First-principles data

Crystal & Symmetry & Case & Method & Remark & Result & expt. \\
\hline
trigonal In$_{2}$GaAl$_{3}$N$_{6}$ & P3m1, no. 156 & - & PBE & - & orientationally averaged effective hole mass (harmonic average) 0.663 m₀; polycrystalline shear modulus in the Voigt-Reuss-Hill approximation 83.63 GPa; aggregate Young's modulus Y (VRH) 213.5 GPa; C11 275.8 GPa; C12 102.8 GPa & - \\
tetragonal cobalt(II) iodide (CoI$_{2}$) & P4/mmm, no. 123 & - & LDA & not the ground state; doubtful: it includes the strain energy of another functional's geometry & heat of formation 0.2 eV/atom & CoI2 (P-3m1): formation enthalpy = -22.2 kcal/mol (298 K) \\
CoMnNi & P3m1 & - & PBE & doubtful & mean density of states in a window of roughly ±0.2 eV centred on E$_{F}$ 1.679 states/eV per atom; average Fermi velocity 2.528 10⁵ m/s & - \\
CsGaVO4 & Imm2 & - & PBE+U & - & total magnetic moment per atom 0.0 μ_B/atom & - \\
VSiC2 & P-4m2 & - & PET-OMat-S (machine-learned potential) & - & heat of formation 0.1 eV/atom & - \\
sphalerite-type cadmium telluride & - & - & AM05 & without LO-TO splitting & highest phonon wavenumber at q = 0 (without LO–TO splitting) 137 1/cm & highest zone-centre phonon = 141 cm⁻¹ (Raman scattering) \\
cubic AlNaCs2Cl6 & Fm-3m & - & PBE0@PBE & - & theoretical band gap 6.3 eV & - \\
LaLuAl2O6 & P4/mmm & - & MACE-MPA-0+D3(BJ) (machine-learned potential) & without LO-TO splitting & highest phonon wavenumber at q = 0 (without LO–TO splitting) 830 1/cm & - \\
rhombohedral HgIn & R$\bar{3}$m, no. 166 & biaxial ε$_{∥}$ = -2.4%, (0001) plane & r²SCAN & doubtful: the k-mesh, or the interpolation on it, may be too coarse & cell length a 3.600 Å; lattice constant c 13.31 Å; crystallographic density D$_{x}$ 10.52 g/cm3; mean nearest-neighbor separation 3.040 Å; shortest center-to-vertex distance in the Hg coordination polyhedron 3.040 Å; d$_{max}$ from Hg to its first coordination shell 3.040 Å & unstrained HgIn (R-3m): a = 3.572, c = 13.168 Å (diffraction) \\
orthorhombic TaTi$_{3}$Si$_{4}$ & Pmmm, no. 47 & - & PW91 & - & mean density of states in a window of roughly ±0.2 eV centred on E$_{F}$ 0.604 states/eV per atom & - \\
CuAlTe2 & R-3m & - & PET-MAD-S 1.6 (machine-learned potential) & - & polycrystalline shear modulus in the Voigt-Reuss-Hill approximation 21.42 GPa; aggregate Young's modulus Y (VRH) 57.68 GPa; C11 102.9 GPa; C12 43.43 GPa; C13 42.09 GPa; C33 101.8 GPa & - \\
WSSe & - & two-dimensional crystal, +2% in-plane uniaxial strain perpendicular to the shortest lattice vector & PBEsol & - & electron effective mass m* 0.36 m₀ & - \\